1. LiGaGe2N4 in I-4: DFT-HSE06 calculated minimum direct energy gap 3.84 eV, mass per unit volume 5.30 g/cc
2. orthorhombic MgP8N14 in Cmcm, no. 63: DFT-HSE06 calculated minimum direct energy gap 5.40 eV, mass per unit volume 3.16 g/cc, energy above the convex hull of competing phases -30 meV atom⁻¹
3. Ca2Zr7O16 in P-1: DFT-r2SCAN calculated minimum direct energy gap 4.33 eV
4. CsAuI2 in P63/mmc: HSE06+D3 calculated minimum direct energy gap 2.98 eV, calculated fundamental gap including spin–orbit effects 2.37 eV, mass per unit volume 5.99 g/cc, energy above the convex hull of competing phases 153 meV atom⁻¹
5. monoclinic Hf2Au3NaO6 in C2/m, no. 12: DFT-HSE06 calculated minimum direct energy gap 2.99 eV
6. rhombohedral Nb3FrO8 in R-3c, no. 167: DFT-HSE06 calculated minimum direct energy gap 4.22 eV, calculated fundamental gap including spin–orbit effects 4.19 eV, mass per unit volume 4.48 g/cc, energy above the convex hull of competing phases 53 meV atom⁻¹
7. Rb3TaO3(O2) in P21/c: r2SCAN0 calculated minimum direct energy gap 6.13 eV, mass per unit volume 4.42 g/cc, energy above the convex hull of competing phases 74 meV atom⁻¹
8. tetragonal ordered Mg0.25Zn0.75Te in I-42m, no. 121: DFT-HSE06 calculated minimum direct energy gap 2.45 eV [lab value: Mg0.25Zn0.75Te (alloy, F-43m): band gap 2.4 eV (UV-vis-NIR transmittance)]
9. orthorhombic Mo2WTiO8 in Cmc21, no. 36: DFT-HSE06 calculated minimum direct energy gap 2.02 eV, calculated fundamental gap including spin–orbit effects 1.92 eV, mass per unit volume 6.73 g/cc, energy above the convex hull of competing phases 74 meV atom⁻¹
10. trigonal AlBeAsTe in P3m1, no. 156: DFT-r2SCAN calculated minimum direct energy gap 2.26 eV
11. orthorhombic Ra3SiO in Pnma, no. 62: DFT-HSE06 calculated minimum direct energy gap 0.79 eV
12. hexagonal SiNF in P63mc, no. 186: r2SCAN+rVV10 calculated minimum direct energy gap 5.82 eV